Simulation summary

- Fe3AuAlB7 [Pm, no. 6]: rSCAN magnetic moment per atom 0.09 μB/atom
- Mg2PdZn [P4/mmm, no. 123], ε_[110] = -2%, uniaxial: PET-OMat-S (machine-learned potential) atomic volume 16.9 Å^3/atom
- LuGaYN3 [Imm2, no. 44]: PET-OMAD-S (machine-learned potential) (remark: without LO-TO splitting) highest Γ-point phonon frequency 560 cm-1
- Sb2Te3 [R-3m], -1.5% uniaxial strain along [11-20]: PBE+D3(BJ) atomic volume 31.3 Å^3/atom; vs expt.: unstrained Sb2Te3 (R-3m): volume 31.97 Å³/atom (302 K, diffraction)
- ordered Ge0.5Sn0.5Se2, atomically thin sheet: GGA-PBEsol IP 5.73 eV
- HfNiGe [Pnma, no. 62]: GGA-PBE formation enthalpy -0.74 eV atom⁻¹
- NaLiNb2O6 [R3, no. 146]: GGA-PBE (remark: without LO-TO splitting) highest Γ-point phonon frequency 873 cm-1
- Y2Sc3N5 [Immm, no. 71]: GGA-PBEsol lattice parameter a 3.274 Å, unit cell dimension b 4.650 Å, c-axis lattice parameter 16.40 Å, density 5.091 g/cm3, mean nearest-neighbour distance 2.280 Å
- LaAgTi2O6 [P4/mmm, no. 123], (001) biaxial strain, ε = +1.2%: MACE-MPA-0+D3(BJ) (machine-learned potential) atomic volume 12.0 Å^3/atom
- ordered CuS0.5Se0.5 [P3m1, no. 156], ε_[11-20] = -1.5%, uniaxial: rev-vdW-DF2 atomic volume 18.3 Å^3/atom
- Al5NP3As [Imm2, no. 44]: GFN1-xTB (tight binding) min. optical phonon freq. at Γ (imag. as negative) 62.26 cm-1
- tetragonal PTO, (001) biaxial strain, ε = -1%: GGA-PBE calculated band gap Eg 1.75 eV